9R Li [#166]
functional: r2SCAN meta-GGA
lattice constant c: 22.93 Å
density: 0.549 g/cm³
longest distance from Li to its first shell of neighbours: 3.109 Å
observed: a = 3.101, c = 22.765 Å (20 K, diffraction); Li (Im-3m): density 0.534 g/cm³ (at STP)

Be [#194], biaxially strained by +1.5% in the (10-10) plane
functional: DFT (PBEsol)
lattice constant c: 3.618 Å
density: 1.861 g/cm³
mean distance to the nearest neighbour: 2.232 Å
shortest distance from Be to its first shell of neighbours: 2.232 Å
longest distance from Be to its first shell of neighbours: 2.287 Å
strain normal to the (10-10) plane: -0.322 %
observed: unstrained Be (α, hcp (A3), P63/mmc): a = 2.29, c = 3.61 Å; unstrained Be (α, hexagonal, P63/mmc): density 1.848 g/cm³ (293 K)